DFT results

nickel trialuminide in R-3m, +0.75% biaxial strain parallel to (0001) by rSCAN -> average DOS within approximately ±0.2 eV of the Fermi level 0.281 states/eV per atom
L12 Co3Ta, +1.5% biaxial strain parallel to (110) by r2SCAN+rVV10 -> average DOS within approximately ±0.2 eV of the Fermi level 0.725 states/eV per atom, mean Fermi velocity ⟨vF⟩ 2.950 10⁵ m/s
rock-salt bismuth monoselenide, at a pressure of 2 GPa by rSCAN -> average DOS within approximately ±0.2 eV of the Fermi level 0.729 states/eV per atom, mean Fermi velocity ⟨vF⟩ 10.28 10⁵ m/s
GaIn2P2As in P-3m1 by PW91 -> average DOS within approximately ±0.2 eV of the Fermi level 0.453 states/eV per atom
VScC2 in R-3m, -1.2% biaxial strain parallel to (10-10) by RPBE -> average DOS within approximately ±0.2 eV of the Fermi level 0.212 states/eV per atom, mean Fermi velocity ⟨vF⟩ 4.155 10⁵ m/s
WTaS3Se, sheet, uniaxially strained in-plane by -1%, normal to a shortest lattice vector by PBE -> average DOS within approximately ±0.2 eV of the Fermi level 0.496 states/eV per atom, strain energy per atom 1.249 meV per atom, uniaxial stress (tension positive) -1.134 N/m
Cu3IrNb4 in P4/mmm, lattice parameters set to Zr4IrCu3 values by r²SCAN -> average DOS within approximately ±0.2 eV of the Fermi level 1.002 states/eV per atom
PbRu2SnO6 in P4/mmm by r²SCAN -> average DOS within approximately ±0.2 eV of the Fermi level 0.301 states/eV per atom, spin polarization near the Fermi level -47.14 %, largest local magnetic moment (spin contribution) 1.115 μB
iron(II) chromate, sheet by PBE -> average DOS within approximately ±0.2 eV of the Fermi level 1.025 states/eV per atom, spin polarization near the Fermi level -21.08 %, largest local magnetic moment (spin contribution) 1.862 μB
WTi3Si4 in Pmm2 by PBEsol -> average DOS within approximately ±0.2 eV of the Fermi level 0.486 states/eV per atom
ordered TaSi1.5Ge0.5 in Amm2 by LDA -> average DOS within approximately ±0.2 eV of the Fermi level 0.270 states/eV per atom
W4MoN5 in P-6m2, +1.6% biaxial strain in the (0001) plane by PBE -> average DOS within approximately ±0.2 eV of the Fermi level 0.552 states/eV per atom
AgCu2La2 in P4/mbm by PBE+D3 (remark: doubtful) -> average DOS within approximately ±0.2 eV of the Fermi level 0.615 states/eV per atom
titanium monosulfide in R-3m by r²SCAN -> average DOS within approximately ±0.2 eV of the Fermi level 0.783 states/eV per atom
Au in Fm-3m by PBE -> average DOS within approximately ±0.2 eV of the Fermi level 0.291 states/eV per atom, mean Fermi velocity ⟨vF⟩ 13.29 10⁵ m/s, Voigt–Reuss–Hill shear modulus 18.61 GPa, Hill-averaged Young's modulus 53.47 GPa, second-order elastic constant C11 154.8 GPa, second-order elastic constant C12 132.9 GPa [lab value: shear modulus = 27.6 GPa, Young's modulus = 74.5 GPa (electrodeposit), C11 = 192.5 GPa (fcc, single crystal, 300 K), C12 = 157 GPa (single crystal, 298 K, adiabatic)]
ordered Ge0.875Sn0.125 in Amm2 by PBE (remark: doubtful) -> average DOS within approximately ±0.2 eV of the Fermi level 0.053 states/eV per atom
alpha-tin in Fd-3m, +0.5% biaxial strain parallel to (001) by PBE+D3(BJ) -> average DOS within approximately ±0.2 eV of the Fermi level 0.067 states/eV per atom, strain energy per atom 0.320 meV per atom, direction-averaged in-plane stress σip (positive for tension) 0.270 GPa
SnAgAu2 in P-6m2 by PBE -> average DOS within approximately ±0.2 eV of the Fermi level 0.506 states/eV per atom, mean Fermi velocity ⟨vF⟩ 7.662 10⁵ m/s
MnS in Fm-3m by PBEsol (remark: not the ground state) -> average DOS within approximately ±0.2 eV of the Fermi level 0.621 states/eV per atom, mean Fermi velocity ⟨vF⟩ 5.741 10⁵ m/s, spin polarization near the Fermi level -20.70 %, largest local magnetic moment (spin contribution) 3.830 μB [lab value: ordered moment = 4.54 μB (for Mn, at 4.2 K, by neutron diffraction)]
GePbCSn in P3m1 by RPBE (remark: doubtful) -> average DOS within approximately ±0.2 eV of the Fermi level 0.276 states/eV per atom
NbRuHfN3 in Imm2, at a pressure of 16 GPa by PBEsol -> average DOS within approximately ±0.2 eV of the Fermi level 0.309 states/eV per atom
C15 Ir2La by LDA (remark: doubtful) -> average DOS within approximately ±0.2 eV of the Fermi level 0.559 states/eV per atom
Fe2CoNi in P4/mmm, -0.5% biaxial strain in the (001) plane by LDA -> average DOS within approximately ±0.2 eV of the Fermi level 1.363 states/eV per atom, spin polarization near the Fermi level -77.01 %, largest local magnetic moment (spin contribution) 2.646 μB
CdGeBi2 in P-4m2 by LDA -> average DOS within approximately ±0.2 eV of the Fermi level 0.523 states/eV per atom
ordered TiSi0.5Sn0.5 in Pmmm by PBEsol -> average DOS within approximately ±0.2 eV of the Fermi level 0.658 states/eV per atom
tin telluride in R-3m by SCAN (remark: doubtful) -> average DOS within approximately ±0.2 eV of the Fermi level 0.053 states/eV per atom
PbVCSn in Pmm2 by PBE+D3(BJ) -> average DOS within approximately ±0.2 eV of the Fermi level 0.668 states/eV per atom
Zn2Cu3Ca in Cmmm, -1% biaxial strain parallel to (010) by WC -> average DOS within approximately ±0.2 eV of the Fermi level 0.429 states/eV per atom, strain energy per atom 1.947 meV per atom, direction-averaged in-plane stress σip (positive for tension) -1.993 GPa
WReSnSe6 in Cm, +2% biaxial strain in the (001) plane, other dimensions held by PBE+D3(BJ) (remark: doubtful) -> average DOS within approximately ±0.2 eV of the Fermi level 0.351 states/eV per atom
Bi2Sn2Ni3 in C2/m by LDA -> average DOS within approximately ±0.2 eV of the Fermi level 0.456 states/eV per atom
Ta2HfS5Se in P3m1 by PBE -> average DOS within approximately ±0.2 eV of the Fermi level 0.427 states/eV per atom
TaTiSi2 in Cmmm by PBE (remark: doubtful) -> average DOS within approximately ±0.2 eV of the Fermi level 0.543 states/eV per atom